According to MS-PBEl, a neutral gallium monovacancy (site 4 of 4) in Al₄Ga₄Se₇S (P3m1) (48-atom cell) has a calculated widest gap in the density of states around E_F of 1.359 eV and a calculated ε(lowest unoccupied) − ε(highest occupied) of 0.000 eV.
At the PBEsol+D3 level, Pb₂BaC₂O₆F₂ (R3̄m) shows a calculated widest gap in the density of states around E_F of 4.112 eV and a calculated ε(lowest unoccupied) − ε(highest occupied) of 4.112 eV.
At the HSE06 level, mercury at the gallium position in ordered In₀.₂Ga₀.₈P (I4̄) (1 in 12) shows a calculated widest gap in the density of states around E_F of 2.078 eV and a calculated ε(lowest unoccupied) − ε(highest occupied) of 0.000 eV.
According to r2SCAN+D4, BaSrZnAs2 (Cmc21) has a calculated widest gap in the density of states around E_F of 0.823 eV and a calculated ε(lowest unoccupied) − ε(highest occupied) of 0.823 eV.
According to HSE06, titanium at the hafnium position in a sheet of hafnium disulfide (25% Ti) has a calculated widest gap in the density of states around E_F of 1.653 eV and a calculated ε(lowest unoccupied) − ε(highest occupied) of 1.653 eV.
At the HSE06 level, sulfur at the nitrogen position (next to 6 Y) in ScYN₂ (P3̄m1) (1 in 24) shows a calculated widest gap in the density of states around E_F of 0.830 eV and a calculated ε(lowest unoccupied) − ε(highest occupied) of 0.000 eV.
At the HSE06 level, a neutral S interstitial in Y2MnZrS6 (R3) (30-atom cell) shows a calculated widest gap in the density of states around E_F of 2.326 eV, a calculated ε(lowest unoccupied) − ε(highest occupied) of 2.326 eV, a net spin magnetisation per cell of 15 μ_B and a maximum local spin moment of 4.505 μ_B.
At the r2SCAN+D3(BJ)-ATM level, Ba3SiO5 (I4/mcm) shows a calculated widest gap in the density of states around E_F of 3.989 eV and a calculated ε(lowest unoccupied) − ε(highest occupied) of 3.989 eV.
According to HSE06, a neutral Cs-on-K antisite in Cs2RbK2CuSb2 (R-3m) (32-atom cell) has a calculated widest gap in the density of states around E_F of 1.653 eV and a calculated ε(lowest unoccupied) − ε(highest occupied) of 1.653 eV.
At the r2SCAN+D3(BJ)-ATM level, Ge substituting for B (site 2 of 2) in BS2 (P21/c) (1 in 8) shows a calculated widest gap in the density of states around E_F of 1.651 eV and a calculated ε(lowest unoccupied) − ε(highest occupied) of 0.058 eV.
According to PBEsol+D3(BJ), a neutral chlorine self-interstitial in Na₂H₄AlO₄Cl (P4/nmm) (48-atom cell) has a calculated widest gap in the density of states around E_F of 2.873 eV and a calculated ε(lowest unoccupied) − ε(highest occupied) of 0.673 eV.
According to HSE06, ordered In₀.₅Ga₀.₅As (Pmm2) has a calculated widest gap in the density of states around E_F of 0.668 eV and a calculated ε(lowest unoccupied) − ε(highest occupied) of 0.668 eV. Experiment gives In0.5Ga0.5As (alloy) a band gap of 0.8 eV (polycrystal, 100 K, direct, n = 5e16 to 2.5e18 cm-3, photoconductivity).
According to BEEF-vdW, GaRbCs₂F₆ (Fm3̄m) has a calculated widest gap in the density of states around E_F of 6.634 eV and a calculated ε(lowest unoccupied) − ε(highest occupied) of 6.634 eV.
According to HSEsol, tellurium at the sulfur position (site 1 of 3) in a sheet of Pt₂Hf₂S₃Se₅ (1 in 9) has a calculated widest gap in the density of states around E_F of 1.317 eV and a calculated ε(lowest unoccupied) − ε(highest occupied) of 1.317 eV.
At the r2SCAN+D3(BJ) level, MoWS₃Se (Cm) shows a calculated widest gap in the density of states around E_F of 0.961 eV and a calculated ε(lowest unoccupied) − ε(highest occupied) of 0.961 eV.
At the r2SCAN level, gallium at the zinc position in MnZnCa₃O₆ (R3̄c) (1 in 4) (remark: not the ground state; doubtful: the run may have ended in a false, metastable or unconverged electronic or spin state) shows a calculated widest gap in the density of states around E_F of 2.533 eV and a calculated ε(lowest unoccupied) − ε(highest occupied) of 0.000 eV.
At the vdW-DF2 level, CuSiO3 (Pmma) (remark: not the ground state) shows a calculated widest gap in the density of states around E_F of 1.924 eV and a calculated ε(lowest unoccupied) − ε(highest occupied) of 0.355 eV. When CuSiO3 (dehydrated dioptase, R-3) is measured, the band gap is 3.52 eV (powder, 300 K, UV-VIS reflectance).
According to r2SCAN+rVV10, ordered Cd₀.₁₂₅Zn₀.₈₇₅O (Amm2) has a calculated widest gap in the density of states around E_F of 0.924 eV and a calculated ε(lowest unoccupied) − ε(highest occupied) of 0.924 eV.
According to HSE06+D3(BJ), tungsten at the gallium position in 2H beta-gallium selenide (1 in 16) has a calculated widest gap in the density of states around E_F of 0.487 eV, a calculated ε(lowest unoccupied) − ε(highest occupied) of 0.000 eV, a net spin magnetisation per cell of 1 μ_B and a maximum local spin moment of 0.799 μ_B. In the lab, undoped GaSe (P63/mmc) shows a band gap of 2.0 eV.
According to r2SCAN+D3(BJ), silicon at the phosphorus position (next to 4 Se) in AlPS₂Se₂ (P222) (1 in 4) has a calculated widest gap in the density of states around E_F of 1.883 eV and a calculated ε(lowest unoccupied) − ε(highest occupied) of 0.000 eV.
At the HSE06 level, a neutral copper monovacancy in Cu₂SrBaS₂F₂ (P4mm) (32-atom cell) shows a calculated widest gap in the density of states around E_F of 2.904 eV and a calculated ε(lowest unoccupied) − ε(highest occupied) of 0.000 eV.
At the HSE06 level, KSO₄ (P1̄) (remark: doubtful: it relaxed to a cell whose proportions differ from the given one's by over 8%) shows a calculated widest gap in the density of states around E_F of 6.765 eV and a calculated ε(lowest unoccupied) − ε(highest occupied) of 6.765 eV.
According to HSE06, fergusonite YNbO4 (C2/c) has a calculated widest gap in the density of states around E_F of 5.216 eV and a calculated ε(lowest unoccupied) − ε(highest occupied) of 5.216 eV. Experiment gives it a band gap of 4.1 eV (powder, absorption edge and luminescence excitation).
At the HSE06 level, silicon at the arsenic position in B₄PAsSb₂ (Pmm2) (1 in 8) shows a calculated widest gap in the density of states around E_F of 0.812 eV and a calculated ε(lowest unoccupied) − ε(highest occupied) of 0.000 eV.
According to HSE06, a neutral titanium monovacancy in zinc titanium nitride (I4̄2d) (40-atom cell) (remark: doubtful) has a calculated widest gap in the density of states around E_F of 1.364 eV.
According to optB88-vdW, arsenic at the phosphorus position in H₃Sn₂PCO₃Cl₂ (P1̄) (1 in 4) has a calculated widest gap in the density of states around E_F of 3.369 eV and a calculated ε(lowest unoccupied) − ε(highest occupied) of 3.369 eV.
According to r2SCAN, NiCuK₂F₆ (I4/mmm) has a calculated widest gap in the density of states around E_F of 1.716 eV and a calculated ε(lowest unoccupied) − ε(highest occupied) of 0.788 eV.
At the r2SCAN+rVV10 level, titanium at the zirconium position in VZr₂Hf₂S₁₀ (C2/m) (1 in 4) shows a calculated widest gap in the density of states around E_F of 0.336 eV and a calculated ε(lowest unoccupied) − ε(highest occupied) of 0.336 eV.
According to HSE06, beryllium at the copper position in stannite-type HgCu₂GeS₄ (1 in 8) has a calculated widest gap in the density of states around E_F of 1.091 eV. When undoped HgCu2GeS4 (high-temperature orthorhombic, Pmn21) is measured, the band gap is 1.6 eV.
According to HSE06+D3(BJ), neutral copper in an interstitial position in VB₂F₈ (C2/m) (33-atom cell) has a calculated widest gap in the density of states around E_F of 2.295 eV, a calculated ε(lowest unoccupied) − ε(highest occupied) of 2.295 eV, a net spin magnetisation per cell of 10 μ_B and a maximum local spin moment of 2.674 μ_B.
According to DD-RSH-CAM, antimony at the zinc position in Ti₃Zn₂O₈ (C2/m) (1 in 4) has a calculated widest gap in the density of states around E_F of 2.375 eV, a calculated ε(lowest unoccupied) − ε(highest occupied) of 2.375 eV, a net spin magnetisation per cell of 1 μ_B and a maximum local spin moment of 0.365 μ_B.
At the SG4 level, ordered GeS₀.₂₅Se₀.₇₅ (P2₁) shows a calculated widest gap in the density of states around E_F of 0.854 eV and a calculated ε(lowest unoccupied) − ε(highest occupied) of 0.854 eV. When GeS0.25Se0.75 (alloy, Pnma) is measured, the band gap is 1.27 eV (nanostructure, diffuse reflectance).